Task: estimate the DD-RSH-CAM result for ZnLiP in F-43m, no. 216 (-2% biaxial strain in the (111) plane).
Answer: computed band gap 1.8 eV
As measured, unstrained ZnLiP (half-Heusler, F-43m) has a band gap of 2.04 eV.

Q: What does r²SCAN+D4 give for AsSeCl in P3m1, no. 156?
A: The computed band gap is 1.3 eV.

Q: What does PBEsol give for BaCaHf2O6 in Imm2 (on the lattice of SrCaHf2O6)?
A: The computed band gap is 4.1 eV.

Task: estimate the HSEsol result for Al2GaN3 in Immm, no. 71 (+0.75% biaxial strain in the (010) plane).
Answer: computed band gap 4.0 eV
Measurements on Al2GaN3 (alloy, P63mc) find a band gap of 4.87 eV (film, optical transmittance and reflectance).

Q: What does r²SCAN+rVV10 give for TaTi2Ru in P4/mmm (on the lattice of ZrTi2Ru)?
A: The computed band gap is 0.0 eV.

Task: estimate the DD-RSH-CAM+SOC result for GaLuO3 in R32, no. 155 (on the lattice of ScGaO3).
Answer: computed band gap 7.2 eV

Q: What does PBEsol+U+D3(BJ) give for HfCu2Br6 in R-3, no. 148?
A: The computed band gap is 2.3 eV.

Q: What does PBEsol give for Al2Ru5Ta2Ti in P4/mmm, no. 123?
A: The computed band gap is 0.0 eV.

Task: estimate the HSE06 result for ordered Cs0.5Rb0.5MgSb in P4mm, no. 99.
Answer: computed band gap 1.5 eV

Q: What does AM05 give for Co2Sn3 in P-3m1?
A: The computed band gap is 0.0 eV.

Q: What does LDA give for CuYOSe in P4/nmm, no. 129?
A: The computed band gap is 1.5 eV.
As measured, it has an optical gap of 2.58 eV (polycrystal, bulk sample).

Q: What does HSE06 give for ordered Cs0.5KRb0.5AuP in Pm, no. 6 (+2% biaxial strain in the (001) plane, other dimensions held)?
A: The computed band gap is 1.5 eV.

Q: What does DD-RSH-CAM give for K3ClBr2 in P-3m1, no. 164 (at 1 GPa)?
A: The computed band gap is 8.1 eV.

Q: What does r²SCAN+D3(BJ) give for C2F6O3 in P-1, no. 2 (at 1.5 GPa)?
A: The computed band gap is 5.5 eV.

Task: estimate the HSE06 result for Mg2Cd3Te5 in I-4m2 (+2.4% uniaxial strain along [100], other dimensions held).
Answer: computed band gap 2.0 eV
Experiment gives Cd0.6Mg0.4Te (alloy, F-43m) a band gap of 2.35 eV (film, 5 K).

Q: What does DD-r²SCANH give for MgSr2Sb2 in Cmc21, no. 36 (-0.8% uniaxial strain along [001])?
A: The computed band gap is 1.7 eV.

Q: What does DD-RSH-CAM give for ordered BeS0.5Te0.5 in I-42d, no. 122 (+1.2% biaxial strain in the (001) plane)?
A: The computed band gap is 3.2 eV.

Q: What does HSE06 give for CuHf5 in P4/mmm, no. 123?
A: The computed band gap is 0.0 eV.

Task: estimate the HSE06 result for In3Ta2HfTi6 in Cmmm, no. 65.
Answer: computed band gap 0.0 eV

Q: What does r²SCAN+SOC give for BaCaZn2In2 in P-3m1?
A: The computed band gap is 0.0 eV.

Q: What does HSE03 give for CaNi4S4O4 in C2/m?
A: The computed band gap is 0.0 eV.

Q: What does r2SCAN give for PdWNbZr in Immm, no. 71 (+2% uniaxial strain along [010], other dimensions held)?
A: The computed band gap is 0.0 eV.

Q: What does HISS give for MoWO4 in P4/mmm?
A: The computed band gap is 2.6 eV.

Task: estimate the GW (G0W0@HSE06) result for ordered In0.6Ga0.2Al0.2N in R3m, no. 160.
Answer: computed band gap 1.3 eV